## orthorhombic AlIn3N2Sb2 (space group Pmm2, no. 25), [010] axis strained uniaxially by -2.4%
GGA-PBEsol results
mean atomic volume: 21.8 A^3/atom

## trigonal Ge2Sb2Te5, -1% isotropic strain within the (0001) plane
rev-vdW-DF2 results
mean atomic volume: 29.8 A^3/atom

## monoclinic Al2GaYN4 (space group C2/m, no. 12), [100] axis strained uniaxially by +0.5%
LAK results
remark: doubtful: the cells may differ in a second way, such as a distortion that only some of them made, so their differences needn't come from the stated change
mean atomic volume: 10.4 A^3/atom

## InGa2AlP4 (space group Cm)
GFN1-xTB (tight binding) results
mean atomic volume: 22.9 A^3/atom

## TaMoS4 (space group P-3m1)
PBE+D3(BJ) results
mean atomic volume: 18.1 A^3/atom

## rhombohedral Ga2In2NSb3 (space group R3m, no. 160)
PET-OMAD-S (machine-learned potential) results
mean atomic volume: 26.8 A^3/atom

## TiWGa6 (space group C2/m)
r2SCAN meta-GGA results
mean atomic volume: 15.1 A^3/atom

## trigonal NbWSe2Te2 (space group P3m1, no. 156)
optB88-vdW results
mean atomic volume: 25.1 A^3/atom

## Cd2YNbO6 (space group Fm-3m)
GGA-PBEsol results
mean atomic volume: 13.9 A^3/atom

## monoclinic Ni2Ge2O7 (space group C2/m, no. 12)
PBE+U results
mean atomic volume: 11.8 A^3/atom

## Al3AsSb2 (space group P3m1)
GGA-PBE results
mean atomic volume: 27.8 A^3/atom

## cubic Li4I3Cl (space group Pm-3m, no. 221)
GGA-PBE results
mean atomic volume: 25.1 A^3/atom

## TlAlPAs (space group R3m)
GGA-PBE results
mean atomic volume: 25.7 A^3/atom

## trigonal ZnHgSe2 (space group P3m1, no. 156)
SevenNet-l3i5 (machine-learned potential) results
mean atomic volume: 27.1 A^3/atom

## monoclinic Zn2As2O7 (space group C2/m, no. 12)
PET-OMat-S+D3(BJ) (machine-learned potential) results
mean atomic volume: 12.2 A^3/atom
experiment: Zn2As2O7 (C2/c): volume = 12.13 Å³/atom (240 K, diffraction)

## cubic PbLa3N (space group Pm-3m, no. 221), at 1 GPa
DFT-LDA results
mean atomic volume: 25.6 A^3/atom

## tetragonal Ta2Y2BaO9 (space group I4/mmm, no. 139), at 4 GPa
GGA-PBEsol results
mean atomic volume: 13.0 A^3/atom

## trigonal SnSi3 (space group P3m1, no. 156), at 6 GPa
GGA-PBEsol results
mean atomic volume: 21.5 A^3/atom

## hexagonal Mo7WN8 (space group P-6m2, no. 187), [0001] axis strained uniaxially by -0.5%
PET-OMat-S (machine-learned potential) results
mean atomic volume: 10.1 A^3/atom

## Pb2TiSnO6 (space group Fm-3m)
CHGNet 0.3.0 (machine-learned potential) results
mean atomic volume: 13.3 A^3/atom

## tetragonal GeSi5N8 (space group I-4, no. 82)
SevenNet-l3i5 (machine-learned potential) results
mean atomic volume: 10.0 A^3/atom

## BiSbO4 (space group Cmmm)
PET-MAD-S 1.6 (machine-learned potential) results
mean atomic volume: 14.3 A^3/atom
experiment: BiSbO4 (C2/c): volume = 12.86 Å³/atom (293 K, diffraction)

## orthorhombic MnFeAgO4 (space group Imma, no. 74)
GGA-PBE results
remark: not the ground state
mean atomic volume: 11.7 A^3/atom

## Ba2TiSnO6 (space group Fm-3m)
MACE-MPA-0 (machine-learned potential) results
mean atomic volume: 13.8 A^3/atom

## trigonal Mo2W2S5Se3 (space group P3m1, no. 156)
GFN1-xTB (tight binding) results
remark: doubtful: it relaxed to a cell whose proportions differ from the given one's by over 8%
mean atomic volume: 18.0 A^3/atom

## monoclinic W3Nb3C2N4 (space group Cm, no. 8), +2.25% isotropic strain within the (001) plane
GGA-PBE results
mean atomic volume: 10.9 A^3/atom

## tetragonal VTiO4 (space group I-4m2, no. 119), -0.75% isotropic strain within the (001) plane
MACE-MPA-0 (machine-learned potential) results
mean atomic volume: 11.6 A^3/atom

## trigonal PbSi3C3Sn (space group P3m1, no. 156), +1.6% isotropic strain within the (0001) plane
rev-vdW-DF2 results
mean atomic volume: 15.7 A^3/atom

## bcc Ta
optB88-vdW results
mean atomic volume: 18.1 A^3/atom
experiment: volume = 18.01 Å³/atom (diffraction)

## löllingite (FeAs2)
PET-MAD-S 1.6 (machine-learned potential) results
mean atomic volume: 15.0 A^3/atom
experiment: volume = 15.24 Å³/atom (diffraction)

## cubic ZrSiO4 (space group F-43m, no. 216), -0.5% isotropic strain within the (110) plane
DFT-LDA results
mean atomic volume: 22.8 A^3/atom
experiment: unstrained ZrSiO4 (I41/amd): volume = 10.88 Å³/atom (diffraction)

## trigonal AlGaNAs (space group P3m1, no. 156), +2% isotropic strain within the (0001) plane
GGA-PBE results
mean atomic volume: 17.4 A^3/atom